DFT results

We ran r2SCAN on monoclinic Ba$_2$GeAs$_2$ (#14) and found that its lattice constant a is 8.799 Å, its lattice constant b is 9.761 Å, its lattice constant c is 7.710 Å, its density is 5.191 g/cm³, its mean distance to the nearest neighbour is 2.758 Å and its β of the conventional cell is 106.1 °. In experiments on Ba2GeAs2 (P21/c), a = 8.757 Å (on the paper's own axes).

We ran r2SCAN on a Zn substitutional on Al in tetragonal AgCuAl$_2$Se$_4$ (#121) (10% Zn doping) and found that its lattice constant a is 5.602 Å, its lattice constant c is 11.75 Å, its mean distance from the doped site to its 4 nearest neighbours is 2.466 Å and its change in volume per atom is 0.075 %.

We ran r2SCAN on a Cd substitutional on Ga (site 2 of 3) in orthorhombic MnGa$_6$ (#63) (1 out of 24) and found that its lattice constant a is 7.524 Å, its lattice constant b is 6.518 Å, its lattice constant c is 8.937 Å, its mean distance from the doped site to its 11 nearest neighbours is 2.834 Å and its change in volume per atom is 1.504 %.

We ran r2SCAN on a Ni substitutional on Mg in cubic MgO$_2$ (1 out of 16) and found that its lattice constant a is 4.829 Å, its mean distance from the doped site to its 6 nearest neighbours is 2.054 Å and its change in volume per atom is -0.295 %.

We ran r2SCAN on orthorhombic Sc$_4$SbTe$_3$ (#65) and found that its lattice constant a is 8.351 Å, its lattice constant b is 11.80 Å, its lattice constant c is 4.164 Å, its density is 5.539 g/cm³, its mean distance to the nearest neighbour is 2.912 Å and its mean distance from Sb to its 6 nearest neighbours is 2.880 Å.

We ran r²SCAN+D3(BJ) on monoclinic WMo$_2$S$_6$ (#8) and found that its lattice constant a is 5.494 Å, its lattice constant b is 9.516 Å, its lattice constant c is 6.425 Å, its density is 5.860 g/cm³, its mean distance to the nearest neighbour is 2.399 Å and its β of the conventional cell is 106.6 °.

We ran r2SCAN on trigonal BaFeO$_6$I (#149) (remark: not the ground state) and found that its lattice constant a is 5.238 Å and its lattice constant c is 5.751 Å.

When monoclinic ZrRuSi (#9) is calculated with r2SCAN, the lattice constant a is 9.970 Å, the lattice constant b is 11.53 Å and the lattice constant c is 6.688 Å.

When hexagonal Mg$_6$CoSn$_2$ (#189) is calculated with PBEsol, the lattice constant a is 8.020 Å and the lattice constant c is 3.295 Å.

When a Ga substitutional on Zn (site 2 of 2) in tetragonal MgRh$_4$Zn$_2$Ge (#123) (1 out of 8) is calculated with r2SCAN, the lattice constant a is 4.249 Å, the lattice constant c is 6.038 Å, the mean distance from the doped site to its 8 nearest neighbours is 2.617 Å and the change in volume per atom is 0.045 %.

When tetragonal TiMoCu (#129) is calculated with r2SCAN, the lattice constant a is 3.136 Å and the lattice constant c is 8.834 Å.

When a Mn substitutional on Mg in cubic MgTiFe$_4$ (#216) (1 out of 4) is calculated with r2SCAN (remark: doubtful), the lattice constant a is 6.860 Å, the mean distance from the doped site to its 16 nearest neighbours is 2.843 Å and the change in volume per atom is -1.226 %.

When a Ga substitutional on Si (site 2 of 3) in orthorhombic Ca$_2$Ir$_3$PtSi$_4$ (#21) (1 out of 12) is calculated with r2SCAN, the lattice constant a is 5.765 Å, the lattice constant b is 5.773 Å, the lattice constant c is 10.16 Å, the mean distance from the doped site to its 4 nearest neighbours is 2.500 Å and the change in volume per atom is 0.532 %.

When an Er substitutional on Sr (8-fold site) in orthorhombic SrHfO$_3$ (#63) (12.5% Er doping) is calculated with PBEsol, the lattice constant a is 8.065 Å, the lattice constant b is 8.160 Å, the lattice constant c is 8.167 Å, the mean distance from the doped site to its 8 nearest neighbours is 2.665 Å and the change in volume per atom is -0.544 %.

When Pt substituting for Ta (13-fold site) in Ta2Se (P4/nmm) (1 in 16) is calculated with r²SCAN+D3(BJ), the lattice constant a is 3.363 Å, the lattice constant c is 10.04 Å, the mean distance from the doped site to its 13 nearest neighbours is 2.987 Å and the change in volume per atom is 1.239 %.

We ran r2SCAN on monoclinic In$_2$Ga$_4$BP$_7$ (#8) and found that its lattice constant a is 27.54 Å, its lattice constant b is 3.836 Å and its lattice constant c is 5.489 Å.

When PdCu4 (I4/m) is calculated with r2SCAN, the lattice constant a is 5.773 Å, the lattice constant c is 3.675 Å, the density is 9.778 g/cm³, the mean distance to the nearest neighbour is 2.533 Å and the mean distance from Cu to its 12 nearest neighbours is 2.585 Å.

We ran r2SCAN on Fe substituting for Co in NbIr2Co (P4/mmm) (1 in 8) and found that its lattice constant a is 3.842 Å, its lattice constant c is 3.769 Å, its mean distance from the doped site to its 12 nearest neighbours is 2.697 Å and its change in volume per atom is 0.037 %.

We ran r2SCAN on Au substituting for Ag (site 3 of 4) in Ag7Al (Pmmm) (1 in 28) and found that its lattice constant a is 2.923 Å, its lattice constant b is 5.843 Å, its lattice constant c is 7.970 Å, its mean distance from the doped site to its 12 nearest neighbours is 2.903 Å and its change in volume per atom is 0.048 %.

When a Ge substitutional on Si in rhombohedral Ca$_2$Pd$_6$Si (#166) (1 out of 4) is calculated with r2SCAN, the lattice constant a is 5.786 Å, the lattice constant c is 16.38 Å, the mean distance from the doped site to its 6 nearest neighbours is 2.408 Å and the change in volume per atom is 0.665 %.

When Cu substituting for Ag in AuAgC4N4 (P2/c) (1 in 4) is calculated with r2SCAN, the lattice constant a is 5.855 Å, the lattice constant b is 5.316 Å, the lattice constant c is 13.00 Å, the mean distance from the doped site to its 4 nearest neighbours is 1.947 Å and the change in volume per atom is -2.662 %.

When a two-dimensional structure of NiTeS is calculated with r2SCAN, the lattice constant a is 3.535 Å and the height between the outermost atoms is 2.552 Å.

When orthorhombic Sr$_2$Pt$_5$Ag$_5$ (#47) is calculated with r2SCAN, the lattice constant a is 4.515 Å, the lattice constant b is 5.516 Å and the lattice constant c is 9.545 Å.

When Hf substituting for Zr (next to 4 Sc and 8 Zr) in Sc4Zr5 (I4/mmm) (1 in 15) is calculated with r2SCAN, the lattice constant a is 9.704 Å, the lattice constant c is 4.549 Å, the mean distance from the doped site to its 12 nearest neighbours is 3.167 Å and the change in volume per atom is -0.103 %.